With HSE06, we obtain for ordered Mg0.5Hg0.5Te in R3m a calculated band-gap energy of 0.99 eV. Calculations on the (21-30) surface of HfTi3 in P6/mmm with r2SCAN+rVV10 yield a surface energy γ of 2.43 J/m^2. With r²SCAN, we obtain for MnRhSi in Pnma a degree of current spin polarization (negative when minority-spin dominated) of 51 %, a minimum plasma frequency over all directions of 3.06 eV, a largest principal value of the plasma frequency tensor of 3.52 eV, a bulk resistivity times mean free path, ρ_0λ of 23.4 10⁻¹⁶ Ω m², a ρλ figure of merit along the optimum axis of 19.8 10⁻¹⁶ Ω m² and a resistivity times electron mean free path along the axis where the product is largest of 27.7 10⁻¹⁶ Ω m². With r2SCAN+rVV10, we obtain for Sb2TeS5 in Pmmn a magnetic moment of 0.00 μB per atom. With r²SCAN, we obtain for a (100)-oriented surface of kesterite Ag2ZnSnS4 a surface energy γ of 0.54 J/m^2. Calculations on BiNi4O8 in R-3m with r²SCAN yield an average volume per atom of 12.2 A^3/atom. In the lab, LaScO3 (Pnma) shows a band gap of 6.0 eV (onset of optical conductivity). With DD-r2SCANH with spin-orbit coupling, we obtain for orthorhombic LaScO3 in Pnma a calculated band-gap energy of 6.64 eV. With r²SCAN, we obtain for a (10-17)-oriented surface of Zr2Mn3Ir in R-3m a vacuum work function of 3.78 eV. Calculations on Ti2GeO6 in P-31m with r²SCAN yield a shear modulus G of 142 GPa and a Young's modulus of 357 GPa. Calculations on SrLaMgRuO6 in Pc with r²SCAN yield a shear modulus G of 79 GPa and a Young's modulus of 201 GPa. With HSE06, we obtain for Mg2HgSe3 in Cmc2_1 a calculated band-gap energy of 2.34 eV. With r²SCAN, we obtain for a neutral oxygen vacancy defect (Vac_O) in Ca5Co3Si4O16 in P-1 (O-rich conditions) an energy of formation of 5.60 eV. Calculations on ordered ZnTe0.25Se0.75 in Pmm2 with r2SCAN+rVV10 yield a theoretical density of 5.47 g cm⁻³, a decomposition energy (negative if stable) of 15 meV atom⁻¹ and a cohesion energy of 2.91 eV per atom. Calculations on Pb2GeTeSe2 in P3m1 with a search for surface states (r2SCAN+rVV10) (remark: may differ on a face or cut of like energy) yield a calculated energy depth to which empty surface states extend into the bandgap of 0.00 eV, a calculated intrusion of filled surface bands into the bulk gap of 0.01 eV and a calculated total extent of surface states into the band gap of 0.01 eV. Calculations on LiPdPb4 in I4/mcm with r2SCAN+rVV10 yield a bulk modulus K of 51 GPa. Calculations on the (021) surface of ZrGeSi in Cmcm with the study of adsorption in HSE06+D4 (starting from r2SCAN's structures) yield a HSE06-D4 adsorption energy of CO of -1.12 eV. Calculations on Y3CuO6 in P-1 with r2SCAN+U yield a bulk modulus K of 151 GPa. Calculations on Tl3ZnCl5 in I4/mcm with HSEsol yield a calculated lowest direct bandgap of 4.03 eV, a calculated E_g^SOC of 3.77 eV, a theoretical density of 5.76 g cm⁻³ and a decomposition energy (negative if stable) of -3 meV atom⁻¹. Experiment gives MgSiO3 (Pbca) a volume of 10.40 Å³/atom (diffraction). Calculations on high-pressure clinoenstatite (MgSiO3) in C2/c with r²SCAN yield an average volume per atom of 10.1 A^3/atom. Measurements on CaAl4O7 (C2/c) find a formation enthalpy of -3.458 eV/atom (298 K). Calculations on CaAl4O7 in C2/c with HSE06 yield a ΔH_f of -3.17 eV per atom. With r²SCAN, we obtain for Zr4GaN2 in Cmcm a mean E_vac for a set of vacancies of 1.74 eV. With r2SCAN+rVV10, we obtain for Cs4Ge3I10 in I4/mmm a ΔH_f of -1.03 eV per atom. With r²SCAN, we obtain for a (110)-oriented surface of Mo2IrB2 in Pnnm a vacuum work function of 4.48 eV. With r2SCAN+rVV10, we obtain for the (110) surface of BaHgGeTe4 in Ama2 a VBM depth below vacuum of 5.37 eV. With r2SCAN+rVV10, we obtain for Mg(ClO4)2·2H2O in C2/m a self-trapped hole level depth of 3.34 eV and a self-trapped hole (STH) binding energy of 1.486 eV. With r²SCAN, we obtain for the (11-21) surface of Mn3N in P6322 (remark: on (11−21), next to Mn) a DFT-r2SCAN reaction barrier for H2O dissociation from the adsorbed molecular precursor of 0.76 eV, a r2SCAN final-state (FS) energy of H2O split into neighbouring adsorbates of -1.80 eV and a r2SCAN transition-state energy for H2O dissociation of -0.14 eV. With r²SCAN, we obtain for MoZn6 in Fm-3m a largest atom-resolved magnetic moment of 0.15 Bohr magnetons, a μ_0M of 0.02 T, a spin polarization ratio at the Fermi energy (absolute value) of 72 % and a FM stabilisation energy against the most favourable competing order of 4 meV per magnetic atom. Calculations on Ta2Ga in I4/mcm with r²SCAN yield an elongation of the Wulff shape of 1, an equilibrium crystal shape (ECS) flatness of 1.095, an area fraction of the dominant facet family in the Wulff shape of 43 %, an area-averaged γ of the equilibrium crystal shape (ECS) of 2.56 J/m^2, a ΔE_f (5 nm particle) of 0.024 eV per atom and a Wulff shape sphericity Ψ of 0.97. Calculations on ZrPd4Au4 in I4/mmm with r²SCAN yield a magnetic moment of 0.00 μB per atom. With HSE06, we obtain for Ni2TiO4 in Fd-3m a calculated band-gap energy of 4.00 eV. With r²SCAN, we obtain for a neutral oxygen vacancy defect (Vac_O) in BiAlTeO6 in P312 a total magnetic moment difference (cell with one vacancy minus perfect cell) of 0.00 Bohr magnetons. With r²SCAN, we obtain for TaSe in P-6m2 a theoretical density of 12.31 g cm⁻³, a decomposition energy (negative if stable) of 418 meV atom⁻¹, a cohesion energy of 5.54 eV per atom and a density of states at the Fermi energy of 0.67 per eV per atom.